Calculations on MnFe3 in No. 221 (+1% biaxial strain in the (001) plane) with r2SCAN meta-GGA (remark: doubtful) yield an electronic DOS in a window of about ±0.2 eV centered on the Fermi energy of 1.478 states/eV per atom and a mean Fermi speed of 2.878 10⁵ m/s. With rSCAN, we obtain for alpha-germanium monosulfide an electron effective mass m* of 0.26 m₀. Calculations on α-titanium in No. 194 with PET-OMat-S (machine-learned potential) yield a volume of 17.3 A^3/atom. Experimentally, it has a volume of 17.64 Å³/atom (diffraction). Calculations on Co4Hf4Si7 in No. 139 (-2% biaxial strain in the (001) plane) with DFT (PBE) yield a strain along the (001) plane normal of 1.062 %. With DFT (PBEsol), we obtain for a sheet of Mo2NbS5Se (remark: doubtful: it includes the strain energy of another functional's geometry) a formation energy per atom of -0.97 eV/atom. With optB86b-vdW, we obtain for CeNi4Si in No. 65 (remark: doubtful: it includes the strain energy of another functional's geometry) a formation energy per atom of -0.58 eV/atom. Calculations on SrAg2Si2 in No. 139 with PET-OMAD-S (machine-learned potential) yield a softest optical mode frequency at q = 0 (negative if unstable) of 87.58 cm^-1. With RPBE, we obtain for L11 CoPt (spins ferromagnetic) an electronic DOS in a window of about ±0.4 eV centered on the Fermi energy of 1.102 states/eV per atom, a degree of spin polarisation around EF of -64.63 % and a max. atomic spin moment ms of 1.893 Bohr magnetons. Measurements on CoPt (P4/mmm) find an ordered moment of 1.7 μB (powder, for Co, neutron diffraction). Calculations on ordered Hf0.5Zr0.5C in No. 227 with PET-MAD-S 1.6 (machine-learned potential) yield a formation energy per atom of -1.09 eV/atom. With DFT (PBE), we obtain for HfZr4C2N3 in No. 8 (-2.4% biaxial strain in the (001) plane) a volume of 12.0 A^3/atom. With DFT (PBE), we obtain for Cs5Cl4I in P4/mmm (remark: without LO-TO splitting) a highest phonon wavenumber at q = 0 (without LO–TO splitting) of 139 cm^-1. Calculations on TiSiO4 (titanium orthosilicate) in No. 65 (-1.5% biaxial strain in the (001) plane) with HSEsol yield a theoretical direct gap Eg,dir of 2.628 eV. With rev-vdW-DF2, we obtain for PbO (lead(II) oxide) in No. 64 a harmonic mean of the directional hole effective masses of 2.679 m₀. Calculations on In2S3 in Cc with WC yield a theoretical Eg of 0.90 eV. As measured, In2S3 (β, I41/amd) has a band gap of 2.1 eV (indirect). With SCAN, we obtain for Ba2TiSnO6 in No. 123 (+1% biaxial strain in the (110) plane) an electron effective mass m* of 0.39 m₀. Calculations on Ag4BN2Cl in P4/mmm with HSE06@PBE yield a theoretical direct gap Eg,dir of 1.165 eV. Calculations on L10 NiCu in P4/mmm with WC (remark: doubtful) yield an electronic DOS in a window of about ±0.2 eV centered on the Fermi energy of 1.180 states/eV per atom. Calculations on NbW2Mo2 in Fmm2 (-0.75% biaxial strain in the (001) plane) with DFT (PBE) yield an electronic DOS in a window of about ±0.2 eV centered on the Fermi energy of 0.485 states/eV per atom, a strain-induced change in total energy of 2.493 meV per atom and a half-trace of the in-plane stress tensor (compression negative) of -3.272 GPa. Calculations on β-copper mercury iodide in No. 121 (-2.4% biaxial strain in the (100) plane) with DFT (PBEsol) yield an electron effective mass m* of 0.16 m₀. Calculations on GePSe3 in No. 12 with rev-vdW-DF2 yield an electron effective mass m* of 0.20 m₀. Calculations on Mg5MnSe2Te4 in No. 8 (on the lattice of Cd5MnSe2Te4) with DFT (PBE) yield a net magnetization of 0.42 μB/atom. With r2SCAN meta-GGA, we obtain for HfWO5 in Pmn21 (remark: doubtful: it includes the strain energy of another functional's geometry) a formation energy per atom of -2.86 eV/atom. Calculations on ordered Ti0.5Hf0.5O2 in No. 65 (on the lattice of SnHfO4) with DFT (PBEsol) (remark: without LO-TO splitting) yield a highest phonon wavenumber at q = 0 (without LO–TO splitting) of 707 cm^-1. Calculations on Li2TaNbO6 in No. 148 (+1.5% biaxial strain in the (0001) plane) with MACE-MPA-0 (machine-learned potential) yield a strain-induced change in total energy of 3.757 meV per atom and a half-trace of the in-plane stress tensor (compression negative) of 3.557 GPa. Calculations on Co4HfNbSi4 in No. 65 with r2SCAN meta-GGA yield an electronic DOS in a window of about ±0.2 eV centered on the Fermi energy of 0.419 states/eV per atom. Calculations on ordered InP0.5As0.5 in No. 115 (+0.8% biaxial strain in the (110) plane) with GFN1-xTB (tight binding) yield a volume of 27.4 A^3/atom. Calculations on TiNiGeSi in No. 31 with DFT-LDA yield a theoretical Eg of 0.00 eV. With MACE-MPA-0 (machine-learned potential), we obtain for ordered Mg0.5Zn0.5O in No. 160 (+1% biaxial strain in the (0001) plane) a volume of 12.5 A^3/atom. Calculations on Ba2BiTaO6 in No. 38 with DFT (PBEsol) (remark: doubtful) yield a harmonic mean of the directional hole effective masses of 0.203 m₀. With PET-MAD-S 1.6+D3(BJ) (machine-learned potential), we obtain for Rb5PCl2 in No. 123 a C11 of 29.19 GPa, a C12 of 0.87 GPa, a C13 of 2.29 GPa, a C33 of 12.76 GPa and a C44 of -3.88 GPa. Calculations on Sr2NbTiO6 in P4/mmm with SevenNet-l3i5 (machine-learned potential) yield a Hill-averaged shear modulus GH of 81.05 GPa, a Hill Young's modulus EH of 208.6 GPa, a C11 of 308.7 GPa, a C12 of 95.05 GPa, a C13 of 91.60 GPa and a C33 of 294.0 GPa. With MACE-MPA-0 (machine-learned potential), we obtain for MoSb in No. 194 a volume of 21.6 A^3/atom.